First-principles data

Task: estimate the SCAN result for SbS [P63/mmc].
Answer: volume per atom 22.6 Å3/atom

Q: What does GGA-PBEsol give for O2 Sr1 Te1 Zr1 [P4/mmm]?
A: The volume per atom is 20.8 Å3/atom.

Q: What does GGA-PBEsol give for scandium magnesium oxide (Sc2MgO4) [R3m] (at 5 GPa)?
A: The length of lattice vector a is 3.357 Å, the c-axis lattice parameter is 25.17 Å, the ρ is 3.613 g/cc, the ⟨dNN⟩ is 1.993 Å, the shortest O–neighbor distance in the first coordination shell is 1.945 Å and the longest O–neighbour distance in the first coordination sphere is 2.192 Å.

Q: What does vdW-DF give for SrZrO3 (strontium zirconium oxide) [Cmcm]?
A: The calculated Eg is 3.43 eV.

Measurements on SrSnO3 (Pnma) find a band gap of 3.9 eV (powder, 295 K, UV-Vis-NIR reflectance).
Task: estimate the r²SCAN result for cubic SrSnO3 [Pm-3m].
Answer: calculated Eg 2.15 eV

Task: estimate the PBE+D4 result for NaLiS2 [P3m1] (P3m1 order with 75% unlike pairs) (remark: doubtful: it includes the strain energy of another functional's geometry).
Answer: heat of formation -0.97 eV atom⁻¹

Task: estimate the r²SCAN result for MnCoNi intermetallic [P3m1] (+1.5% biaxial strain in the (0001) plane).
Answer: N(E) within ~0.2 eV of EF 0.979 states/eV per atom, mean magnitude of the group velocity on the Fermi surface 2.168 10⁵ m/s, spin polarization P close to the Fermi level -52.64 % and highest spin magnetic moment among all atomic sites 3.075 μ_B

Task: estimate the SevenNet-0 (machine-learned potential) result for half-Heusler MgPtSb [F-43m].
Answer: volume per atom 21.4 Å3/atom

Q: What does GGA-PBE give for scandium cadmium indium oxide (ScCdInO4) [R3m] (at 12 GPa)?
A: The ΔV/V0 is -7.351 %.

Q: What does PET-OMAD-S+D3(BJ) (machine-learned potential) give for InGa4N5 [I-4m2]?
A: The stiffness matrix element C44 is 114.2 GPa, the Poisson's ratio (Voigt–Reuss–Hill average) is 0.293, the Vickers hardness (empirical model) is 12.75 GPa, the vL (polycrystal) is 6.684 km s⁻¹, the polycrystalline shear wave velocity is 3.616 km s⁻¹ and the Debye temperature derived from elastic moduli is 525.9 K.

Q: What does r²SCAN give for ZrN [P63/mmc] (+1% uniaxial strain along [0001]) (remark: doubtful)?
A: The mean magnitude of the group velocity on the Fermi surface is 4.635 10⁵ m/s.

Q: What does GGA-PBE give for niobium cobalt indium sulfide (Nb2CoInS2) [Pm] (+1.5% biaxial strain in the (001) plane)?
A: The longest In–neighbour distance in the first coordination sphere is 2.913 Å and the relative change in the (001) interplanar spacing is -1.327 %.